First-principles data

compound & space group & functional & volume [Å³ per atom] & observed \\
\hline
lithium dititanate & C2/m, monoclinic & r²SCAN & 12.6 & - \\
C4H6N8O8 & P21 & r2SCAN+rVV10 & 9.3 & volume = 10.09 Å³/atom (294 K, diffraction) \\
Fe4Pt15Cu & P4/mmm, tetragonal & r²SCAN & 14.6 & - \\
CeFeSb2 & C2/m, monoclinic & r²SCAN & 24.8 & - \\
C8H11Cl2CuN2 & P-1, triclinic & r2SCAN+rVV10 & 9.9 & volume = 10.51 Å³/atom (193 K, diffraction) \\
ScZrRuIr & F-43m & r²SCAN & 17.0 & - \\
C11H17NO & C2, monoclinic & r2SCAN+rVV10 & 8.2 & - \\
ScMgPt4Si2 & Amm2 & r²SCAN & 15.7 & - \\
NbMnFe4 & F-43m & r²SCAN & 13.2 & - \\
MgTaVO6 & P42nm, tetragonal & r²SCAN & 10.6 & - \\
Mn5GeSi2 & Amm2, orthorhombic & r²SCAN & 13.1 & - \\
Rb3Pr2TbS6 & C2/m & r2SCAN+rVV10 & 28.8 & - \\
C12H11BrN2O2 & P-1 & r2SCAN+rVV10 & 10.2 & - \\
Ca2PdSi & P21/m, monoclinic & r²SCAN & 24.7 & - \\
Li2NpF8 & I4/mmm, tetragonal & r2SCAN+U & 12.2 & - \\
NiCu3Zn2 & C2/m, monoclinic & r²SCAN & 11.8 & - \\
NiPt3 & I4/mmm & r²SCAN & 14.3 & - \\
CsKTlCl3 & P21/m, monoclinic & r2SCAN+rVV10 & 34.3 & - \\
Ca2Ag3In5 & Cmc21, orthorhombic & r²SCAN & 23.7 & - \\
Ti2WCu & P4/mmm & r²SCAN & 15.2 & - \\
Pt5Zn2Sn & Pbam, orthorhombic & r²SCAN & 15.4 & - \\
La4RhCu3 & Pmm2 & r²SCAN & 24.7 & - \\
Ag2Ir2O7 & Fd-3m, cubic & r²SCAN & 11.6 & - \\
CaRh4Ga6 & P-6m2, hexagonal & r²SCAN & 16.2 & - \\